AgAuTe2Se2 [P2/c] by r2SCAN → ΔHf -0.09 eV/atom
LiCoSbO4 [P21/m] by r2SCAN+U → ΔHf -1.68 eV/atom
CdInAsS [R3m] by r2SCAN → ΔHf -0.58 eV/atom
SrGe2 [P6/mmm] by PBE → ΔHf -0.44 eV/atom
InTaS2 [P63/mmc] by r2SCAN → ΔHf -1.00 eV/atom
LiAsSe2 [Cm] by PBEsol → ΔHf -0.56 eV/atom
I2O5 (diiodine pentoxide) [P21/c] by r2SCAN → ΔHf -0.22 eV/atom; vs expt.: formation enthalpy -158.1 kJ/mol
PbHgO2 [R-3m] by r2SCAN+rVV10 → ΔHf -0.76 eV/atom
Na2TaNbO6 [R3] by r2SCAN → ΔHf -2.80 eV/atom
SrPtSb [P63/mmc] by r2SCAN → ΔHf -1.07 eV/atom
Au3Cd3Ga [R3c], no spin by r2SCAN → ΔHf -0.15 eV/atom
Li5Mn4O10 [C2] by r2SCAN+U → ΔHf -2.11 eV/atom
WO2Br2 (tungsten dibromide dioxide) [Cc] by optB86b-vdW → ΔHf -1.49 eV/atom; vs expt.: WO2Br2 (phase not stated): formation enthalpy -170.3 kcal/mol (298 K)
Fe2AlB2 [Cmmm] by PBE → ΔHf -0.40 eV/atom
LuZrNi2Sn2 [R3m] by r2SCAN → ΔHf -0.68 eV/atom
EuRe4B4 [P42212] by r2SCAN → ΔHf -0.34 eV/atom
NaTlF4 [I41/amd] by optB86b-vdW → ΔHf -2.25 eV/atom
Na2MgRuH6 [Fm-3m] by r2SCAN → ΔHf -0.31 eV/atom
VPt2 [Cmcm] by r2SCAN → ΔHf -0.60 eV/atom; vs expt.: VPt2 (Immm): formation enthalpy -111.6 kJ/mol, or -0.3856 eV/atom (direct synthesis calorimetry at 1473 K)
Pb3WO5I2 [Cmcm] by r2SCAN → ΔHf -1.57 eV/atom
Tl3SbTeSe2 [Cm] by r2SCAN+rVV10 → ΔHf -0.35 eV/atom
ZrAuGa [F-43m] by r2SCAN → ΔHf -0.65 eV/atom
SrCaCuH6 [F-43m] by r2SCAN → ΔHf -0.34 eV/atom
Ca2Rh3Al [R-3m] by r2SCAN → ΔHf -0.65 eV/atom
Nb2FeC [P63/mmc] by PBE → ΔHf -0.18 eV/atom
Zr5SnSb3 [Cmcm] by r2SCAN → ΔHf -0.76 eV/atom
TiFe2 [Fd-3m], no spin by PBE → ΔHf -0.23 eV/atom; vs expt.: TiFe2 (P63/mmc): formation enthalpy -81.6 kJ/mol, or -0.2819 eV/atom (298 K, solution calorimetry in liquid Al)
HfTaNbO7 [P1], no spin by r2SCAN+rVV10 → ΔHf -3.26 eV/atom
Zr2SBr2 [R-3m] by PBE → ΔHf -1.39 eV/atom
NaFePt2O6 [P21/m] by r2SCAN+U → ΔHf -1.11 eV/atom
high-temperature clinoenstatite (MgSiO3) [C2/c] by r2SCAN → ΔHf -3.06 eV/atom; vs expt.: MgSiO3 (I): formation enthalpy -1548.9 kJ/mol (298.15 K, HF solution calorimetry)
PrNi3O6 [C2] by r2SCAN → ΔHf -1.67 eV/atom